Calculated properties

With PW91, we obtain for rhombohedral Ga$_{7}$P$_{3}$Sb$_{4}$ (R3m) a cell volume per atom of 26 Å³/atom.
Calculations on orthorhombic KB$_{2}$C$_{6}$ (Amm2) (+1.5% strain along [010], no Poisson relaxation) with PBE yield a near-Fermi-level density of states (DOS, window half-width ≈ 0.2 eV) of 0.229 states/eV per atom and a stress along the uniaxial loading direction (positive for tension) of 5.460 GPa.
Calculations on CoPt (Pm-3m) with AM05 yield a near-Fermi-level density of states (DOS, window half-width ≈ 0.2 eV) of 1.678 states/eV per atom, a spin polarization near the Fermi level of -86.32 % and a largest local magnetic moment (spin contribution) of 1.970 Bohr magnetons. In the lab, CoPt (P4/mmm) shows an ordered moment of 1.7 μB (powder, for Co, neutron diffraction).
With r2SCAN, we obtain for trigonal MgAl$_{2}$CGe (P3m1) (external pressure of 3 GPa) a near-Fermi-level density of states (DOS, window half-width ≈ 0.2 eV) of 0.120 states/eV per atom.